Simulation summary

GGA-PBE run on murdochite-type Ni6MnO8 in Fm-3m, -1.5% uniaxial strain along [110] (remark: not the ground state) finished: net spin moment = 0.90 Bohr magnetons per atom
r²SCAN run on Au2Mn in I4/mmm, no. 139 finished: net spin moment = 1.39 Bohr magnetons per atom [expt.: saturation moment per atom 1.16 μB (tetragonal, in a saturating field, field-induced ferromagnetic state, extrapolated to infinite field and 0 K, magnetization)]
GGA-PBE run on CdCrTe2 in R3m, no. 160, with the lattice vectors of CrMnTe2 finished: net spin moment = 1.00 Bohr magnetons per atom
GGA-PBE run on NbTi3O8 in C2/m, +1.5% biaxial strain in the (001) plane finished: net spin moment = 0.06 Bohr magnetons per atom
PBE+D2 run on theophrastite (H2NiO2) finished: net spin moment = 0.40 Bohr magnetons per atom
r²SCAN run on Mn5FeO8 in Cm finished: net spin moment = 0.07 Bohr magnetons per atom
GGA-PBEsol run on Li4VO4 in I-4 finished: net spin moment = 0.11 Bohr magnetons per atom
GGA-PBEsol run on V2CuSe4 in Fd-3m, no. 227 (remark: not the ground state) finished: net spin moment = 0.42 Bohr magnetons per atom
PBE+U run on RbCrGeO4 in P63 finished: net spin moment = 0.00 Bohr magnetons per atom
GGA-PBEsol run on NaCl-type gadolinium monosulfide, biaxially strained by -3% in the (11-20) plane finished: net spin moment = 0.00 Bohr magnetons per atom
GGA-PBEsol run on TaTi2HfO8 in Imm2, no. 44, with the lattice vectors of HfTi2VO8 finished: net spin moment = 0.07 Bohr magnetons per atom
GGA-PBE run on CrNiSe2 in P-3m1 finished: net spin moment = 0.56 Bohr magnetons per atom
PBEsol+U run on LiCoF4 in P21/c (remark: not the ground state) finished: net spin moment = 0.67 Bohr magnetons per atom
r²SCAN run on Ti2Cr2AgCuS8 in Imm2, no. 44, +3% [100] uniaxial strain finished: net spin moment = 0.43 Bohr magnetons per atom
GGA-PBEsol run on VTeF2 in P4/mmm (remark: not the ground state) finished: net spin moment = 0.29 Bohr magnetons per atom
GGA-PBE run on Cu3Au-type Ni3Mn finished: net spin moment = 1.21 Bohr magnetons per atom [expt.: saturation moment per atom 1.1 μB (Cu3Au type, 0 K, ordered state)]
r²SCAN run on Pd3Fe2 in I4/mmm, no. 139 finished: net spin moment = 1.50 Bohr magnetons per atom
GGA-PBE run on FeMnSr2O6 in P4/mmm, no. 123 finished: net spin moment = 0.67 Bohr magnetons per atom
GGA-PBE run on Sr2FeNiO6 in P4/mmm, +3.38% shear strain between [001] and [100] (remark: doubtful) finished: net spin moment = 0.38 Bohr magnetons per atom [expt.: unstrained SrFe0.5Ni0.5O3 (alloy, Pm-3m): saturation moment per atom 0.36 μB (5 K, SQUID magnetometry)]
GGA-PBEsol run on hexagonal gadolinium oxide in P-3m1, no. 164, -2% [11-20] uniaxial strain finished: net spin moment = 2.80 Bohr magnetons per atom
GGA-PBE run on PdRh2Fe in P4mm, no. 99, with the lattice vectors of FeCo2Pd finished: net spin moment = 0.61 Bohr magnetons per atom
GGA-PBEsol run on CrAgSr2O4 in P4/mmm, no. 123 (remark: not the ground state) finished: net spin moment = 0.48 Bohr magnetons per atom
r²SCAN run on stannite copper cobalt tin selenide, biaxially strained by +2.4% in the (110) plane finished: net spin moment = 0.35 Bohr magnetons per atom
PBE+U run on FeCs2O2 in Ibam, no. 72 finished: net spin moment = 0.00 Bohr magnetons per atom